Simulation summary

- tetragonal YCoRuGa2 in #119: r²SCAN number of 4s electrons per gallium atom in filled states 1.1, DOS-weighted average of E − EF over occupied Ga 4s states -6.84 eV, number of 4p electrons per gallium atom in filled states 2.3, DOS-weighted average of E − EF over occupied Ga 4p states -2.70 eV
- cubic Cu6IO8Br in #225: r²SCAN conduction-band effective mass 3.00 m₀
- monoclinic Ca2Pd2In in #15: r²SCAN Ca 3d PDOS at EF (states/eV/Ca atom) 0.18, Pd 4d PDOS at EF (states/eV/Pd atom) 0.10, In 5s PDOS at EF (states/eV/In atom) 0.027, In 5p PDOS at EF (states/eV/In atom) 0.53
- rhombohedral MgMnF6 in #148: r²SCAN+U shifted to the HSE06 gap static refractive index n(0) 1.59, electronic part of the relative permittivity (εel) 2.52, n(589 nm) 1.61, zero-frequency electronic birefringence Δn(0) 0.005, optical anisotropy Δn (589 nm) 0.006, V-number 35
- triclinic Li2Mg[B6O7(OH)6]2·2H2O in #2: r²SCAN+rVV10 abs(CQ) for Mg 9.29 MHz, max. NQR freq. (Mg) 2.64 MHz
- tetragonal HfV4Ru5 in #123: r²SCAN mean Bader charge on hafnium atoms 1.38 e, mean Bader charge on vanadium atoms 1.13 e, mean Bader charge on ruthenium atoms -1.18 e
- orthorhombic Fr2TlAs in #38: r²SCAN+rVV10 valence-band separation Ev1 − Ev2 0.46 eV
- monoclinic Ca2ScCrO6 in #14: HSE computed VBM–CBM gap 1.67 eV
- monoclinic TiNiPt3 in #12: r²SCAN Fermi-level density of states g(EF) in the presence of SOC 0.72 per eV per atom, cohesive energy with SOC 5.58 eV per atom
- tetragonal CaPtCuGa2 in #119: r²SCAN volume-normalized absorption cross section of a small nanosphere in water (400–700 nm) 36 μm²/μm³, volume-normalized absorption cross section of a small nanosphere in water (700–1350 nm) 3.5 μm²/μm³
- hexagonal GaP: GW (G₀W₀@r²SCAN) computed lowest direct bandgap 2.33 eV, quasiparticle renormalization factor Z at the VBM 0.78, quasiparticle residue at the bottom of the conduction band 0.80, computed band gap including spin-orbit coupling 2.31 eV, computed direct gap Eg,dir with spin-orbit coupling included 2.31 eV [expt.: GaP (P63mc): band gap = 2.19 eV (nanostructure, film, 10 K, photoluminescence excitation); GaP (wurtzite, P63mc): band gap = 2.13 eV (nanostructure, 4 K)]
- Sr2AgSn6 in Amm2: r²SCAN DOS at EF 0.37 per eV per atom
- orthorhombic RbK2AlAs2 in #72: r²SCAN+rVV10 mean Bader charge on rubidium atoms 0.71 e, mean Bader charge on potassium atoms 0.75 e, mean Bader charge on aluminum atoms 1.91 e, mean Bader charge on arsenic atoms -2.06 e
- rhombohedral K6HfF12 in #148: r²SCAN total magnetic moment per atom 0.11 μB per atom
- rhombohedral Ba6NiPtAu2 in #146: r²SCAN mean Bader charge on barium atoms 1.04 e, mean Bader charge on nickel atoms -1.50 e, mean Bader charge on platinum atoms -1.76 e, mean Bader charge on gold atoms -1.48 e
- orthorhombic ScRhPtCu in #47: r²SCAN real relative permittivity (n² − k²) at 633 nm 5.8, optical dielectric constant (imaginary part, 633 nm) 30